Task: estimate the PBEsol+D3(BJ) result for Ga2Al2N3Sb (Cmm2) (remark: doubtful: it includes the strain energy of another functional's geometry).
Answer: energy of formation -0.29 eV per atom

Q: What does HSE06 give for antiperovskite Sc3InN (Pm-3m) (-1.2% [110] uniaxial strain) (remark: without LO-TO splitting)?
A: The top optical phonon is 492 cm⁻¹.

Q: What does r²SCAN-L give for beta-Lu2Si2O7?
A: The theoretical band gap is 4.91 eV.
As measured, it has an optical gap of 7.15 eV (10 K, exciton peak in synchrotron VUV luminescence excitation).

Task: estimate the HSE06 result for Fe2BiSbO8 (Immm) (remark: not the ground state).
Answer: shear modulus (Hill average) 93.65 GPa, Young's modulus (Hill average) 242.0 GPa, highest zone-centre vibration of the computed cell 749.6 cm⁻¹, largest spin moment on one atom 4.215 μB, Poisson's ratio (Hill average) 0.292 and longitudinal speed of sound in a polycrystal 6.814 km/s

Task: estimate the MN15-L result for In2Al3As3Bi2 (R3m).
Answer: density of states within about 0.2 eV of the Fermi level 0.131 states/eV per atom

Q: What does PET-OMat-S (machine-learned potential) give for Cu3AgBr4 (P-43m)?
A: The shear modulus (Hill average) is 8.83 GPa, the Young's modulus (Hill average) is 24.69 GPa, the highest zone-centre vibration of the computed cell is 150.6 cm⁻¹, the energy of mixing from CuBr and AgBr in the F-43m structure is 9.873 meV/atom, the Poisson's ratio (Hill average) is 0.397 and the longitudinal speed of sound in a polycrystal is 3.178 km/s.

Task: estimate the SevenNet-l3i5 (machine-learned potential) result for full-Heusler NbFe2Al (Fm-3m) (+1% biaxial strain in the (110) plane).
Answer: volume 13.1 Å³ per atom

Q: What does PBEsol+DMFT give for CaTiGa (P4/nmm)?
A: The largest lasting moment of a d shell in the paramagnet is 0.370 μB, the largest instantaneous moment of a d shell is 1.699 μB and the mass enhancement of the quasiparticles is 1.276.

Q: What does PBEsol give for Fe3Al2Ge (P-3m1) (remark: without LO-TO splitting)?
A: The top optical phonon is 384 cm⁻¹.

Task: estimate the r2SCAN result for Pd2Tl3 (P-3m1) (-1.6% biaxial strain in the (10-10) plane).
Answer: density of states within about 0.2 eV of the Fermi level 0.280 states/eV per atom, energy relative to the unstrained cell 3.670 meV/atom and mean in-plane stress, positive in tension -1.665 GPa

Q: What does PBE0 give for ordered Ba0.8Ca0.2Te (I4/mmm)?
A: The theoretical band gap is 2.90 eV.

Q: What does LDA (VWN) give for MoB3 (R-3m)?
A: The density of states within about 0.2 eV of the Fermi level is 0.117 states/eV per atom.